Compound & Space group & Case & Method & Remark & Result & measured \\
\hline
LaCuCoP2 & I-4m2 & - & optB88-vdW & - & density of states within about 0.4 eV of the Fermi level 0.625 states/eV per atom & - \\
potassium tantalum nitride (KTaN$_2$) & I$\bar{4}$2d & - & DSH & - & computed widest gap near the Fermi level 4.267 eV; computed gap between filled and empty levels 4.267 eV & KTaN2 (Pbca): band gap = 2.5 eV (powder, diffuse reflectance) \\
Ti2WCu & P4/mmm & (110) surface, 6.7 Å film & DFT-PBEsol & - & work function 4.51 eV & - \\
PdAu$_3$Cu$_2$In$_3$ intermetallic & P$\bar{6}$2m & (10$\bar{1}$0) surface plane, 6.6 Å film & DFT-HSE06 & - & work function 4.61 eV & - \\
CaMg2Au2 & I4/mmm & Hf substituting for Ca, 1 in 5 & DFT-PBEsol & - & substitution energy 1.69 eV & - \\
Nb4V3C2N5 & Imm2 & - & BEEF-vdW & - & density of states within about 0.4 eV of the Fermi level 0.567 states/eV per atom; spin polarisation near the Fermi level 9.40 %; largest spin moment on one atom 1.170 μB & - \\
(100)-oriented La$_2$Sc$_2$Sb$_2$P surface & I4/mmm & 12.0 Å film & PET-OMat-S (machine-learned potential) & - & surface energy 0.64 J/m² & - \\
PtAu$_4$ intermetallic & I4/m & (101) surface plane, 3.4 Å film & BEEF-vdW & doubtful & density of states within about 0.2 eV of the Fermi level 0.409 states/eV per atom & - \\
Co3AlSi5 & P-1 & neutral Si-on-Co antisite (next to 1 Al and 7 Si), 36-atom cell, from the pure elements & DFT-r2SCAN & - & formation energy 1.25 eV & - \\
Pb$_6$Sn$_4$S$_6$Te$_3$Se & Cm & - & DFT-PBEsol & - & density 7.226 g/cm³; mean distance to the nearest neighbour 2.936 Å; lattice constant a 34.79 Å; lattice constant b 4.258 Å; lattice constant c 7.376 Å; β of the conventional cell 93.99 ° & - \\
RuCuZn$_2$ intermetallic & - & (110)-oriented film, about 8 Å thick, with Pd for the outermost Cu & DFT-r2SCAN & - & work function 4.78 eV & - \\
CoNi$_2$Sn$_4$ intermetallic & C2/m & (001) surface plane, 15.0 Å film & DFT-r2SCAN & - & density of states within about 0.2 eV of the Fermi level 0.510 states/eV per atom & - \\